According to r²SCAN, the (1 0 3) facet of stannite-type Cu2HgSiTe4 has a surface energy γ of 0.4 J m-2.

At the r²SCAN level, Hf2Zr2C3 in C2/c shows a shear elastic modulus of 137 GPa and a Young's modulus of 328 GPa.

According to PBE0, ZnHfO3 in R-3 has a ΔHf of -2.7 eV/atom.

In experiments on MgSiP2 (I-42d), the electronic permittivity is 7.423 (single crystal, in the basal plane, ellipsometry). At the r²SCAN with independent particles and G0W0's gap level, chalcopyrite magnesium silicon diphosphide in I-42d (gap: G0W0, wavelength: 589, thickness: 500) shows a spread in the absorption edge across light polarizations of 0.28 eV, an absorption coefficient at 589 nm of 0.00 per μm, a photovoltaic efficiency limit for an absorber thickness of 500 nm of 2.3 % and an ε∞ (IPA) of 7.27.

At the r²SCAN level, Li2Th2Zn15 in R-3m shows a V/N of 16 A^3/atom.

At the Boltzmann equation in r²SCAN, with Te's mass set to 79 level, Cu2MgSnTe4 in I-42m (temperature: 300, mass of: Te, mass: 79.0) shows a wave-like tunneling fraction of the lattice thermal conductivity at 300 K from the Boltzmann transport equation in r2SCAN with the mass of one element altered of 1.40 %, a four-phonon contribution to the total scattering rate of heat-carrying phonons at 300 K with one element's mass modified (BTE, r2SCAN) of 14.4 %, a mean free path Λ50 at which the normalized cumulative κ_lat reaches 0.5 (r²SCAN BTE, one element's mass modified, T = 300 K) of 173.6 nm, a lattice thermal conductivity along the a axis at 300 K from the Boltzmann transport equation in r2SCAN with the atomic mass of one element changed of 5.68 W/m-K, a b-direction κph at 300 K from the Peierls–Boltzmann equation at the r²SCAN level, with one element assigned a different atomic mass of 5.68 W/m-K and a κL along c at 300 K (r2SCAN BTE, mass of one atomic species changed) of 5.06 W/m-K.

According to r²SCAN+rVV10, ScIn2Cl5 in C2/c has a ΔHf of -1.8 eV/atom.

According to r²SCAN+U with independent particles and r²SCAN+U's gap, where absorption reaches 1 per μm, cubic zirconium pyrovanadate in Pa-3 (remark: by direct transitions alone, 0.14 eV above the indirect gap) has a photon energy at which the absorption coefficient reaches 1 μm⁻¹ of 3.15 eV.

At the revTPSS level, YPt3Si in P4mm shows a V/N of 17 A^3/atom.

According to r²SCAN, Y2SbTe in P4/mmm has a V/N of 30 A^3/atom.

At the HSE level, MgCdZn2Te4 in I-4 shows a calculated band-gap energy of 2.3 eV.

According to r²SCAN, Ba2ZnSe3 in Pnma has a ΔHf of -1.9 eV/atom.

Experiment gives YCrO4 (I41/amd) a bulk modulus of 136 GPa (zircon, powder, 300 K, high-pressure XRD). According to r²SCAN+U, zircon-type yttrium chromate(V) has a K0 of 138 GPa.

According to r²SCAN, Ni5Ge in Cmmm has a transport spin polarization (negative if minority spins dominate) of 47 %, a smallest unscreened plasma frequency for any polarisation direction of 4.04 eV, a highest Drude plasma frequency along any direction of 4.91 eV, a resistivity × mean free path (ρλ) of 10.1 10⁻¹⁶ Ω m², a best-axis resistivity scaling figure of merit ρ0 × λ of 8.3 10⁻¹⁶ Ω m² and a ρλ along the worst axis of 13.1 10⁻¹⁶ Ω m².

Measurements on NbC (Fm-3m) find an electron–phonon coupling constant of 0.61. According to linear response in r²SCAN, rock-salt NbC in Fm-3m has a total EPC strength of 1.00.

At the r²SCAN+rVV10 with the gap of HSE06, with independent particles level, HgBeTe2 in I-42d shows a maximum principal long-wavelength index of refraction of 3.05 and an E0 (Wemple-DiDomenico model) of 4.1 eV.

At the r²SCAN level, BiInTe2 in R-3m (temperature: 300) (remark: without scattering by electrons) shows a lattice thermal conductivity along the most conductive direction at 300 K (BTE, r2SCAN) of 1.04 W/m-K, an average LTC at 300 K excluding isotope scattering, from r2SCAN Boltzmann transport calculations of 0.96 W/m-K, a lattice thermal conductivity along the a axis at 300 K from the Boltzmann transport equation with r2SCAN of 1.04 W/m-K, a lattice thermal conductivity along the b axis at 300 K (BTE, r2SCAN) of 1.04 W/m-K and a κL,c(300 K) from DFT (r2SCAN) + phonon BTE of 0.80 W/m-K.

At the r²SCAN+U level, Li3Ni5O10 in P1 shows a phonon mean free path at 50% cumulative lattice thermal conductivity at 300 K (BTE, r2SCAN+U) of 27.0 nm and a four-phonon contribution to the total scattering rate of heat-carrying phonons at 300 K (BTE, r2SCAN+U) of 5.8 %.

In the lab, Sc2Si2O7 (C2/m) shows a thermal conductivity of 9.3 W/(m K) (polycrystal, 295 K, steady-state thermoreflectance). At the Boltzmann equation in the hybrid HSE06 level, thortveitite (scandium pyrosilicate) (temperature: 300) shows an average κL at 300 K (HSE06, BTE) of 10.49 W/m-K, a κL along the lowest-κ direction at 300 K (HSE06, BTE) of 9.64 W/m-K, a ratio of maximum to minimum directional lattice thermal conductivity at 300 K from the Boltzmann transport equation with HSE06 of 1.21, a HSE06-BTE average phonon linewidth normalized by frequency at 300 K of 1.65 % and an off-diagonal share of the lattice thermal conductivity at 300 K in an HSE06 BTE calculation of 3.93 %.

At the r²SCAN, at 300 K with vibrations level, BaV3O8 in P21/m shows a V(300 K) from r2SCAN with phonon contributions of 13.61 A^3/atom.

At the Boltzmann equation in r²SCAN, with Ca's mass set to 65.4 level, calcium tin oxide in R-3 (temperature: 300, mass of: Ca, mass: 65.4) shows a r2SCAN Boltzmann-transport lattice thermal conductivity κ_lat at 300 K, averaged over x, y and z, with the mass of one element artificially changed of 11.58 W/m-K, a r2SCAN Boltzmann-transport lattice thermal conductivity κl along the best-conducting direction at 300 K after mass substitution on one element of 12.79 W/m-K, a lowest directional κL at 300 K (r2SCAN, phonon BTE, mass of one element altered) of 9.14 W/m-K, a ratio of maximum to minimum directional lattice thermal conductivity at 300 K from the Boltzmann transport equation with r2SCAN and an altered atomic mass for one element of 1.40, a κ_lat (avg., isotopically pure, 300 K, r2SCAN-BTE, mass of one element modified) of 11.75 W/m-K and an average frequency-normalised phonon broadening at 300 K from Boltzmann transport in r2SCAN with a modified mass for one element of 1.52 %.

At the r²SCANh level, TmCuSe2 in P3m1 shows an ε∞ of 7.64, a frequency of the lowest Γ-point optical mode of 74 cm^-1 and an ω_max(Γ) with LO–TO splitting of 231 cm^-1.

According to r²SCAN+rVV10, Sc3AsTe2 in C2/m has a V/N of 24 A^3/atom.

According to r²SCAN+U, Ni2V4O9 in Cc has a shear elastic modulus of 89 GPa and a Young's modulus of 233 GPa.